First-principles data

Calculations on TlRb$_3$Cl$_4$ in I4/mmm ((100) biaxial strain, ε$_∥$ = +3%, ε$_⊥$ = 0) with r²SCAN yield a strain energy per atom of 8.387 meV/atom and a half-trace of the in-plane stress tensor (compression negative) of 1.150 GPa.
With GGA-PBEsol, we obtain for CoTa$_4$Si in I422 (uniaxial strain ∥ [110]: +1.6%) (remark: without LO-TO splitting) a top zone-centre optical mode of 429 cm⁻¹.
With r²SCAN, we obtain for tetragonal HgCu$_2$I$_4$ an average volume per atom of 33.4 Å³/atom. Measurements on it find a volume of 32.45 Å³/atom (diffraction).
Calculations on MoW$_2$Al$_3$ in P2/m with HSE yield an average volume per atom of 15.4 Å³/atom.